First-principles data

Task: estimate the r2SCAN+rVV10 result for Mn(SCN)2·4H2O (P21/c).
Answer: energy above the convex hull 144 meV atom⁻¹, atomization energy per atom 4.11 eV/atom and theoretical density 1.76 g/cm3

Task: estimate the r2SCAN meta-GGA result for tetragonal Au2GaAl3 (P-4m2).
Answer: elastic shear modulus 37.4 GPa, elastic modulus (E) 101 GPa, Poisson's ratio σ 0.35, theoretical density 8.30 g/cm3, bulk modulus B 115 GPa and universal anisotropic index 0.53

Q: What does r2SCAN meta-GGA give for orthorhombic Pd8Al2Ge (Immm)?
A: The Ge 4p electron count per atom (filled states) is 2.6 and the E_F-referenced center of mass of the occupied Ge 4p partial DOS is -4.42 eV.

Task: estimate the r2SCAN meta-GGA result for hexagonal RbAu4In6 (P-6m2).
Answer: unscreened free-carrier plasma energy ħω_p 5.20 eV, minimum unscreened plasma energy over polarizations 4.49 eV, lowest plasmon energy 10.16 eV, LSPR quality factor −ε′/ε″ (λ = 633 nm) 0.94, percentage of solar radiation absorbed by an opaque slab 23 % and light transmittance τ_v of a 10 nm layer 24 %

Q: What does r2SCAN+U shifted to the HSE06 gap give for rhombohedral BFO (R-3)?
A: The refractive index at 589 nm (E ⊥ c) is 2.34 and the n_c(589 nm) is 2.19.
Measurements on BiFeO3 (R3c) find a refractive index of 2.91 (at 1550 nm, 298 K, polycrystalline film, spectroscopic ellipsometry). Measurements on BiFeO3 (rhombohedral 3m perovskite, R3c) find a refractive index of 2.836 (film, 47 nm, at 800 nm, in the basal plane, spectroscopic ellipsometry).

Q: What does r2SCAN meta-GGA give for Mg3InSn2 (Cmmm)?
A: The product of resistivity and electron mean free path along the least favourable axis is 10.8 ×10⁻¹⁶ Ω m².

Task: estimate the r2SCAN+rVV10 result for monoclinic C12H7N3OS (Cc).
Answer: effective mass of holes at 5° to the c-axis 4.4 m0, b-axis hole effective mass 7.1 m0 and m_h at 5° to the (100) plane normal 20 m0

Q: What does r2SCAN meta-GGA give for A15 Ta3Ge?
A: The Ta 5d electron count per atom (filled states) is 4.1, the E_F-referenced center of mass of the occupied Ta 5d partial DOS is -2.07 eV, the Ge 4s electron count per atom (filled states) is 1.3, the E_F-referenced center of mass of the occupied Ge 4s partial DOS is -9.61 eV, the Ge 4p electron count per atom (filled states) is 3.0 and the E_F-referenced center of mass of the occupied Ge 4p partial DOS is -3.76 eV.

Q: What does r2SCAN+rVV10 give for monoclinic C32H32N2O3 (C2)?
A: The formation energy is -0.13 eV/atom.

Q: What does HSE06 hybrid DFT give for tetragonal CsFeF4 (P4/nmm)?
A: The calculated band-gap energy is 4.87 eV.

Q: What does r2SCAN meta-GGA give for tetragonal Ti2MnFe (P4/mmm)?
A: The imaginary part of the dielectric constant due to interband transitions at 0.5 eV is 62, the imaginary part of the dielectric constant due to interband transitions at 0.75 eV is 29, the imaginary part of the dielectric constant due to interband transitions at 1 eV is 29, the imaginary part of the dielectric constant due to interband transitions at 1.25 eV is 22, the imaginary part of the dielectric constant due to interband transitions at 1.5 eV is 17 and the imaginary part of the dielectric constant due to interband transitions at 2 eV is 16.

Task: estimate the r2SCAN meta-GGA result for MnFeNi14 (P4/mmm).
Answer: g(E_F) 1.05 per eV per atom